DFT results

r2SCAN+D3 run on pyrophanite (MnTiO₃) (R-3) (remark: D3 may have made this false; the highest of several in any direction; with HSE06's ε∞) finished: Γ-point LO phonon wavenumber = 771 cm⁻¹
optB86b-vdW run on ferruccite (NaBF₄) finished: heat of formation = -3.05 eV per atom [lab value: formation enthalpy -1844.7 kJ/mol (298 K)]
LAK run on Tm2S3 (Ia-3) finished: heat of formation = -2.38 eV per atom
r2SCAN+D4 run on olivine-type BeAl₂O₄ finished: bulk elastic modulus = 239 GPa [lab value: bulk modulus 242 GPa (olivine, single crystal, 300 K, isothermal, K' fixed at 4, natural sample, high-pressure X-ray diffraction)]
vdW-DF3-opt2 run on rock-salt SrS (Fm-3m) finished: cell volume per atom = 26.9 Å^3/atom [lab value: volume 27.27 Å³/atom (diffraction)]
B3LYP run on Ga₂SnGeS₆ (Fdd2) finished: unit-cell edge length a = 7.403 Å, lattice constant b = 46.957 Å, lattice constant c = 12.253 Å [lab value: a = 7.229, b = 45.366, c = 11.607 Å (298 K, diffraction, on the paper's own axes)]
DFT (PBE) run on PtHg (P4/mmm) finished: cell volume per atom = 18.1 Å^3/atom [lab value: volume 16.88 Å³/atom (diffraction)]
PBE+U run on scheelite-type PbWO₄ finished: cell volume per atom = 15.7 Å^3/atom [lab value: volume 15.28 Å³/atom (diffraction)]
PBE+U run on rock-salt SmTe (Fm-3m), 4f electrons in the valence finished: sound velocity, longitudinal = 3.14 km/s, transverse sound speed cT = 1.86 km/s, Debye temperature = 181 K [lab value: Debye temperature 151 K (NaCl type, 298 K, diffraction, X-ray Debye-Waller factors)]
PBE+D3 run on Ni finished: local spin moment on Ni = 0.67 Bohr magnetons [lab value: ordered moment 0.62 μB (for Ni, neutron scattering)]
optB88-vdW run on cubic BaSnO₃ (Pm-3m) finished: cell volume per atom = 14.4 Å^3/atom [lab value: volume 13.87 Å³/atom (diffraction)]
optB88-vdW run on GdCd₄O(BO₃)₃ (Cm) finished: unit-cell edge length a = 7.975 Å, lattice constant b = 15.818 Å, lattice constant c = 3.540 Å, ∠(a, c) = 99.95 deg
rVV10 run on TiOBr (Pmmn) finished: local spin moment on Ti = 0.00 Bohr magnetons
BEEF-vdW run on BaSn₂S₅ (Pccn) finished: unit-cell edge length a = 6.779 Å, lattice constant b = 10.881 Å, lattice constant c = 11.717 Å [lab value: a = 6.674, b = 10.607, c = 11.394 Å (293 K, diffraction, on the paper's own axes)]
rev-vdW-DF2 run on B2 PdAl (Pm-3m) finished: unit-cell edge length a = 3.061 Å [lab value: a = 3.036 Å (CsCl type, high-temperature form)]
DFT (PBE) run on EuAuSb (P6₃/mmc) finished: unit-cell edge length a = 4.741 Å, lattice constant c = 8.361 Å [lab value: a = 4.671 Å (X-ray diffraction)]
BEEF-vdW run on Na2MnGe2Se6 (I4/mcm) finished: heat of formation = -0.61 eV per atom
PBE0 run on RbCoF3 (Pm-3m) finished: calculated minimum direct band gap = 5.95 eV
BLYP run on B2 YMg (Pm-3m) finished: heat of formation = -0.10 eV per atom [lab value: formation enthalpy -25.2 kJ/mol (powder)]
DFT (PBEsol) run on CdMoTeO6 (P-421m) finished: heat of formation = -1.54 eV per atom
rev-vdW-DF2 run on Tl₂Hg₃Se₄ (C2/c) finished: cell volume per atom = 28.4 Å^3/atom [lab value: volume 27.26 Å³/atom (293 K, diffraction)]
r2SCAN meta-GGA run on spinel CdCr2S4 (Fd-3m) finished: cell volume per atom = 19.5 Å^3/atom [lab value: volume 19.05 Å³/atom (diffraction)]
CAM-B3LYP run on Hg₃Se₂Br₂ (C2/m), on the r2SCAN+rVV10 structure finished: calculated minimum direct band gap = 4.99 eV [lab value: band gap 2.22 eV (direct)]
r2SCAN0 run on bismuthinite (Bi₂S₃) (Pnma) (remark: of the electrons alone, at long wavelengths) finished: real part of the refractive index = 3.04, birefringence Δn = 0.661